Simulation summary

When boron incorporated on the phosphorus sublattice (BP) (site 1 of 2) in hexagonal dimanganese phosphide (Mn2P) in P-62m (11.1% B doping) is calculated with DFT-PBE, the a is 6.028 angstrom, the lattice constant c is 3.240 angstrom, the average distance from the impurity site to the 9 nearest atoms is 2.285 angstrom and the volume change per atom is -2.002 %. We ran DFT-PBE on defect chalcopyrite Al2CdTe4 and found that its a is 6.287 angstrom and its lattice constant c is 11.95 angstrom. Measurements on it find a = 6.011, c = 12.21 Å (powder).